{"compound": "Ge4SSeTe2", "space_group": "R-3m", "method": "v2-sregTM", "calculated band gap [eV]": 0.32}
{"compound": "AuTi4AsC2", "space_group": "P-6m2", "method": "LDA", "density of states within about 0.2 eV of the Fermi level [states/eV per atom]": 0.686}
{"compound": "Sn2CdPbSe4", "space_group": "P2/m", "system": "uniaxial [100] strain of -1.5%", "method": "r²SCAN", "remark": "without LO-TO splitting", "highest zone-center phonon [cm⁻¹]": 155}
{"compound": "MoN2", "space_group": "Fd-3m", "method": "GGA-PBEsol", "lowest optical phonon at the zone centre (negative if imaginary) [cm⁻¹]": 69.06}
{"compound": "TiS", "space_group": "P-62m", "method": "LDA", "volume [Å³ per atom]": 15.9, "lab value": "TiS (R-3m): volume 14.86 Å³/atom (diffraction)"}
{"compound": "Ti2CSn", "space_group": "R-3m", "method": "GGA-PBEsol", "phonon-limited resistivity at 300 K [μΩ cm]": 18.9}
{"compound": "CaGa3Ge", "space_group": "Cm", "method": "GGA-PBEsol", "volume [Å³ per atom]": 20.3}
{"compound": "HgInF5", "space_group": "Cmcm", "method": "MGGAC", "electron effective mass [electron masses]": 0.46}
{"compound": "BaS3", "space_group": "Cmcm", "system": "constrained to the BaSe3 lattice", "method": "GGA-PBEsol", "calculated band gap [eV]": 1.08, "lab value": "BaS3 (P-421m): band gap 2.6 eV (film, 295 K, optical transmission)"}
{"compound": "NiScLiSi", "space_group": "F-43m", "method": "WC", "calculated smallest direct gap [eV]": 1.102}
{"compound": "SnTa2", "space_group": "I4/mmm", "method": "r²SCAN", "density [g/cm³]": 14.03, "mean distance to the nearest neighbour [Å]": 2.896, "lattice constant a [Å]": 3.543, "lattice constant c [Å]": 9.065, "mean distance from the Ta site to its 14 nearest neighbours [Å]": 3.112}
{"compound": "rutile VO2", "space_group": "P42/mnm", "system": "+1.5% biaxial strain in the (110) plane", "method": "GGA-PBEsol", "volume [Å³ per atom]": 9.8, "lab value": "unstrained VO2 (P42/mnm): volume 9.77 Å³/atom (diffraction)"}